Computed values

hexagonal ScMo2C3 (No. 194) by r²SCAN => atomic volume 11 Å3/atom
rhombohedral LiInAlP2 (No. 166) by r²SCAN => atomic volume 21 Å3/atom
orthorhombic Zr3CdAl (No. 63) by r²SCAN => atomic volume 21 Å3/atom
fluorite-type PtAl2 (Fm-3m) by r2SCAN+rVV10 => atomic volume 17 Å3/atom; vs measured: volume 17.20 Å³/atom (diffraction)
tetragonal BaMg2Ge2 (No. 129) by r²SCAN => atomic volume 25 Å3/atom; vs measured: BaMg2Ge2 (I4/mmm): volume 24.71 Å³/atom (diffraction)
tetragonal RaZrS3 (No. 140) by r2SCAN+rVV10 => atomic volume 25 Å3/atom
monoclinic BiPO4 (No. 5) by r²SCAN => atomic volume 14 Å3/atom; vs measured: BiPO4 (P21/m): volume 13.44 Å³/atom (diffraction)
CaCuZn (P-6m2), no spin by r²SCAN => atomic volume 21 Å3/atom
Li2PbO3 (C2/c) by HSE06 => atomic volume 11 Å3/atom
trigonal Li2Rh2Se3S (No. 156) by r2SCANh => atomic volume 17 Å3/atom
tetragonal CsHg2I5 (No. 140) by r2SCAN+rVV10 => atomic volume 45 Å3/atom
hexagonal Re3B4C (No. 187) by r²SCAN => atomic volume 9 Å3/atom